Computed values

MS2 run on Mo1 W6 (R-3), (11-20) surface, 6.0 Å thick layer finished: electron work function = 4.53 eV
PBEsol run on MgCo6Si5Ge (P-6m2) finished: volume = 11.8 Å3/atom
r2SCAN run on Ge4Te3SSe4, sheet (remark: doubtful: the cell and its end members may not have kept one structure) finished: ΔE_mix vs. isostructural 2D GeSSe and 2D GeTeSe = 11.31 meV per atom
r2SCAN run on ordered Sn0.25Ge0.125Si0.625 (Cm), neutral interstitial Si, supercell size: 32 atoms, reference: pure elements finished: defect formation energy = 2.97 eV
r2SCAN+rVV10 run on S1 Se1 W1 (R3m), free-standing 2D crystal, thickness 1 layer finished: calculated energy band gap = 1.94 eV [expt.: S1 Se1 W1 (R3m): optical gap = 1.84 eV (film, 1 layer, photoluminescence band centre)]
LDA run on ordered GaTe0.5Se0.5 (R3m), free-standing 2D crystal, thickness 1 layer (remark: doubtful) finished: ionization potential (IP) = 5.28 eV
optB88-vdW run on Al1 As1 B1 N1 (P-6m2) finished: volume = 16.2 Å3/atom
PBE+D3(BJ) run on Br1 P1 Zn2 (R3m), free-standing 2D crystal, number of layers: 2 (remark: doubtful) finished: electron affinity = 3.97 eV